Calculated properties

Task: estimate the MACE-MPA-0 (machine-learned potential) result for WVO4 (Cmmm) (-1% biaxial strain in the (010) plane) (remark: doubtful: it relaxed to a cell whose proportions differ from the given one's by over 8%).
Answer: volume 11.4 Å³ per atom

Task: estimate the PET-OMat-S (machine-learned potential) result for CsCuVN2 (P-4m2).
Answer: volume 17.5 Å³ per atom

Task: estimate the PBE result for NbP (niobium monophosphide) (I41md).
Answer: volume 16.0 Å³ per atom

Q: What does PBEsol give for Au2BiGaO4 (P-3m1)?
A: The volume is 14.4 Å³ per atom.

Task: estimate the rigid-ion Morse (force field) result for BaTiO3 (Amm2) (+1% biaxial strain in the (001) plane) (remark: doubtful).
Answer: volume 13.0 Å³ per atom
In the lab, unstrained BaTiO3 (Amm2) shows a volume of 12.85 Å³/atom (diffraction).

Task: estimate the PET-OMAD-S (machine-learned potential) result for SnSi13 (R3).
Answer: volume 20.8 Å³ per atom

Task: estimate the r2SCAN+D4 result for ordered GaP0.5Sb0.5 (P-4m2).
Answer: volume 24.0 Å³ per atom

Q: What does MACE-MPA-0 (machine-learned potential) give for ordered Hf0.5Ti0.5O2 (P21/m)?
A: The volume is 11.0 Å³ per atom.

Q: What does PET-MAD-S 1.6 (machine-learned potential) give for ScTe (scandium monotelluride) (P63/mmc)?
A: The volume is 25.4 Å³ per atom.
Measurements on it find a volume of 24.71 Å³/atom (293 K, diffraction).

Task: estimate the PBE result for Be3CuO4 (Amm2).
Answer: volume 8.5 Å³ per atom

Q: What does PET-OMat-S (machine-learned potential) give for HfNb4N5 (I4/mmm) (at 3 GPa)?
A: The volume is 11.1 Å³ per atom.

Q: What does PBEsol give for TaVO5 (I4mm)?
A: The volume is 17.0 Å³ per atom.
Measurements on TaVO5 (Pnma) find a volume of 16.19 Å³/atom (diffraction).

Q: What does PBE give for CoAl2 (Cmmm) (at 15 GPa)?
A: The volume is 11.8 Å³ per atom.

Task: estimate the EAM (force field) result for TiMo2 (Fmmm) (-2% uniaxial strain along [010]).
Answer: volume 16.0 Å³ per atom

Task: estimate the SevenNet-l3i5 (machine-learned potential) result for BeMnSeS (Pmm2) (remark: not the ground state).
Answer: volume 20.0 Å³ per atom

Task: estimate the PET-OMat-S+D3(BJ) (machine-learned potential) result for BiSbSeTe2 (Cm) (-3% biaxial strain in the (001) plane).
Answer: volume 30.5 Å³ per atom

Task: estimate the r2SCAN+rVV10 result for In3GaSe3S (P3m1) (+1.5% biaxial strain in the (0001) plane).
Answer: volume 27.9 Å³ per atom

Q: What does PBEsol give for BaTaO3 (Pm-3m)?
A: The volume is 13.5 Å³ per atom.

Task: estimate the PBE result for Hf4AlN3 (P63/mmc).
Answer: volume 13.8 Å³ per atom

Q: What does MACE-MPA-0 (machine-learned potential) give for TiAlCo6 (P4/mmm)?
A: The volume is 11.6 Å³ per atom.

Q: What does GFN1-xTB (tight binding) give for ordered GaP0.5As0.5 (P3m1)?
A: The volume is 23.2 Å³ per atom.

Task: estimate the PBEsol result for In2GeSiO7 (Cm).
Answer: volume 12.5 Å³ per atom

Q: What does PET-MAD-S 1.6+D3(BJ) (machine-learned potential) give for LuY2Ni3Sb3 (P3m1) (+2% uniaxial strain along [11-20])?
A: The volume is 20.6 Å³ per atom.

Task: estimate the PET-OMAD-S (machine-learned potential) result for TaVN2 (Imm2) (-4.5% uniaxial strain along [010]).
Answer: volume 9.4 Å³ per atom

Task: estimate the PET-OMat-S (machine-learned potential) result for Ru2CoNi (P2/m).
Answer: volume 12.8 Å³ per atom

Task: estimate the PBEsol result for AgTaO3 (R-3c).
Answer: volume 12.0 Å³ per atom
In experiments on AgTaO3 (R3c), the volume is 12.10 Å³/atom (diffraction).

Q: What does PBEsol give for ZrTiSi2 (Pmmn)?
A: The volume is 16.2 Å³ per atom.

Task: estimate the MACE-MPA-0+D3(BJ) (machine-learned potential) result for Zr3Si3N8 (Pm).
Answer: volume 13.5 Å³ per atom

Task: estimate the AM05 result for CaTiO3 (calcium titanium oxide) (Amm2).
Answer: volume 11.5 Å³ per atom
Experimentally, CaTiO3 (Pnma) has a volume of 11.17 Å³/atom (diffraction).

Q: What does PBE give for Mo6Fe11C5 (C2/m)?
A: The volume is 10.6 Å³ per atom.

Q: What does PET-OMat-S (machine-learned potential) give for Ti3Mn3InSb (Amm2)?
A: The volume is 16.6 Å³ per atom.

Task: estimate the revPBE+D3(BJ) result for MgSnN2 (magnesium tin nitride) (R3m).
Answer: volume 14.3 Å³ per atom